Calculated properties

RhTe (rhodium monotelluride) (space group P6$_3$/mmc) by r2SCAN+rVV10 => volume 19.7 Å³/atom; vs experimental value: volume 19.51 Å³/atom (diffraction)
spinel ZnFe2O4 (space group Fd-3m) by DFT (PBE) => net moment 0.00 μB/atom
LuFe$_2$O$_4$ (space group R-3m) by r2SCAN+U => largest atomic moment 3.63 μB, magnetisation 0.00 T, size of the spin polarisation at Fermi level 0.0 %, lead of parallel spins over the best other order -12 meV per magnetic atom; vs experimental value: net moment 0.414 μB/atom (a saturated moment, from the magnetisation)
Mn2F5 (space group P-1) by r2SCAN+U => density 3.65 g/cm³, energy above competing phases -5 meV/atom; vs experimental value: Mn2F5 (phase not stated): density 3.93 g/cm³ (powder, X-ray density from the cell, X-ray diffraction)
MgMnN$_2$ (space group I-42d) by r2SCAN meta-GGA => energy of formation -0.60 eV/atom
MnFe4Al8 (space group I4/mmm) by r2SCAN meta-GGA => volume 13.9 Å³/atom
TlAuSe (space group Pmma) by r2SCAN+rVV10 => bulk modulus 31 GPa
Li$_4$AlCr$_3$O$_8$ (space group P2/m) by r2SCAN+U => energy of formation -2.57 eV/atom
Cs2RbCdI5 (space group I4/mcm) by r2SCAN+rVV10 => calculated band gap 3.25 eV
Ba9Sr11O20 (space group R-3m) by GW (G₀W₀@r2SCAN) => calculated band gap 3.79 eV
Zr$_3$Pd$_3$Bi$_4$ (space group I-43d) by HSE06 hybrid DFT => calculated band gap 0.77 eV
InRhO3 (space group Pnma) by r2SCAN+rVV10 => net moment 0.00 μB/atom
Fe$_2$CuBe$_3$ (space group P6$_3$/mmc) by r2SCAN meta-GGA => volume 9.5 Å³/atom
ordered Cs$_{0.5}$Na$_{0.5}$Mn$_2$P$_2$ (space group P-3m1) by r2SCAN meta-GGA => density 3.84 g/cm³, energy above competing phases 81 meV/atom, cohesive energy 3.41 eV/atom, states at Fermi level 0.30 per eV per atom
Tl2AgCuTe2 (space group Pmn21) by r2SCAN+rVV10 => net moment 0.00 μB/atom
Ca(SeH)Br (space group P6$_3$mc) by G₀W₀@r2SCAN, before the exciton => calculated band gap by G0W0, before the exciton 5.78 eV